According to PET-OMat-S+D3(BJ) (machine-learned potential), monoclinic ordered MoSe₁.₇₅Te₀.₂₅ in Cm, No. 8 (uniaxial strain ε = +1% along [001]) has an energy relative to the unstrained cell of 1.001 meV/atom and a uniaxial stress, positive in tension of 1.508 GPa.
At the PET-OMat-S (machine-learned potential) level, tetragonal WCu₂Li₂S₄ in I4̄2m, No. 121 shows a lowest optical phonon at the zone centre (negative if imaginary) of 67.43 cm⁻¹.
At the GGA-PBEsol level, Sn2CGe in P-4m2 (at 6 GPa) shows a change in volume of -6.313 %.
At the PBEsol+D3 level, monoclinic BaB₂S₄ in Cc, No. 9 (+2.4% equibiaxial strain in (100), other strain components zero) (remark: doubtful: the k-points may have missed a band edge, or a crossing of bands) shows an electron effective mass of 1.26 electron masses.
At the PET-MAD-S 1.6 (machine-learned potential) level, orthorhombic ordered HfSe₀.₅S₀.₅ in Imm2, No. 44 shows a bulk modulus of 135 GPa.
According to GGA-PBEsol, hexagonal FeBaO₃ in P6₃/mmc, No. 194 (under +6.75% shear between [11̄00] and [112̄0]) has a density of states within about 0.2 eV of the Fermi level of 0.302 states/eV per atom, a spin polarisation near the Fermi level of -99.97 %, a largest spin moment on one atom of 1.671 μB, an energy relative to the unstrained cell of 9.589 meV/atom and a shear stress of 3.466 GPa.
At the HSE06@PBE level, baddeleyite (ZrO₂) shows a calculated band gap of 5.58 eV. Measurements on it find a band gap of 5.5 eV.
At the SCAN level, rhombohedral ordered In₀.₅Ga₀.₅AlO₃ in R3, No. 146 (remark: doubtful) shows a hole mass (harmonic mean over directions) of 1.924 m_e.
At the GGA-PBEsol level, rutile MgF₂ ((001) plane strained biaxially by +0.5%) shows a volume of 11.0 Å³ per atom. Experimentally, unstrained MgF2 (P42/mnm) has a volume of 10.73 Å³/atom (diffraction).
According to DFT-LDA, monoclinic ordered Hf₀.₅Ti₀.₅Si₂ in C2/m, No. 12 has a volume of 14.7 Å³ per atom.
According to HSE, cubic HfSiO₄ in F4̄3m, No. 216 has a calculated band gap of 6.31 eV. In the lab, HfSiO4 (amorphous) shows a band gap of 6.0 eV.
According to GGA-PBE, tetragonal ordered CdS₀.₅Se₀.₅ in P4̄m2, No. 115 (-3.6% equibiaxial strain in (001), other strain components zero) has a mean distance to the nearest neighbour of 2.536 Å, a shortest distance from Cd to its first shell of neighbours of 2.514 Å and a longest distance from Cd to its first shell of neighbours of 2.601 Å.
At the DFT-LDA level, a nanosheet of CuGeO₂ (lattice fixed to that of CuSnO₂) shows a calculated band gap of 0.00 eV.
According to DFT-LDA, a nanosheet of ordered TiS₁.₅Se₀.₅ has an ionization energy of 6.32 eV.
According to PBE+D3(BJ), rhombohedral Bi₃Se₄ in R3̄m, No. 166 (uniaxial strain ε = +0.8% along [112̄0]) has a calculated band gap of 0.00 eV.
According to HSEsol, zinc-blende GaN in F-43m (at 1.5 GPa) has a calculated band gap of 2.66 eV. Measurements on GaN (zincblende, F-43m) at ambient pressure find a band gap of 3.3 eV (0 K).